DFT results

* rhombohedral CsGeBr<sub>3</sub> (space group R3m, No. 160): PBE lattice parameter a 8.029 Å, lattice parameter c 10.273 Å; vs lab value: a = 7.905, c = 9.976 Å (powder X-ray diffraction)
* D019 Mg<sub>0.75</sub>Cd<sub>0.25</sub>: rev-vdW-DF2 lattice parameter a 6.267 Å, lattice parameter c 5.073 Å; vs lab value: a = 6.31, c = 5.08 Å (D0_19)
* half-Heusler ErPdSb: revPBE lattice parameter a 6.605 Å; vs lab value: a = 6.472 Å (single crystal, single-crystal X-ray diffraction)
* cyanospinel K<sub>2</sub>Hg(CN)<sub>4</sub>: r2SCAN+D3 lattice parameter a 12.742 Å; vs lab value: a = 12.784 Å (spinel-type, 298 K, neutron powder diffraction)
* TlAsSe2 (space group P21/c): LDA lattice parameter a 6.024 Å, b lattice parameter 23.025 Å, lattice parameter c 12.300 Å, crystallographic angle β 110.22 degrees
* modified-fluorite RuO<sub>2</sub>: LDA lattice parameter a 4.779 Å; vs lab value: a = 4.859 Å (time-of-flight neutron powder diffraction)
* calcite-type MgCO<sub>3</sub>: r²SCAN lattice parameter a 4.636 Å, lattice parameter c 14.949 Å; vs lab value: a = 4.633, c = 15.016 Å (magnesite)
* antifluorite Na<sub>2</sub>O: r2SCAN0 lattice parameter a 5.455 Å; vs lab value: a = 5.55 Å (295 K)
* K<sub>4</sub>Si<sub>23</sub> (space group Pm-3n, No. 223): BLYP lattice parameter a 10.513 Å; vs lab value: a = 10.3 Å (diffraction)
* Sc5Ga3 (space group P63/mcm): rev-vdW-DF2 lattice parameter a 8.049 Å, lattice parameter c 5.895 Å; vs lab value: a = 8.067, c = 6.036 Å (Si3Mn5 type)
* body-centered tetragonal In: B3LYP lattice parameter a 3.347 Å, lattice parameter c 5.249 Å; vs lab value: a = 4.594 Å (face-centred tetragonal, face-centred tetragonal cell)
* W18O49 (space group P2/m): r2SCANh lattice parameter a 14.017 Å, b lattice parameter 3.772 Å, lattice parameter c 17.678 Å, crystallographic angle β 110.58 degrees; vs lab value: a = 18.329, b = 3.784, c = 14.037 Å (polycrystal, powder X-ray diffraction, on the paper's own axes)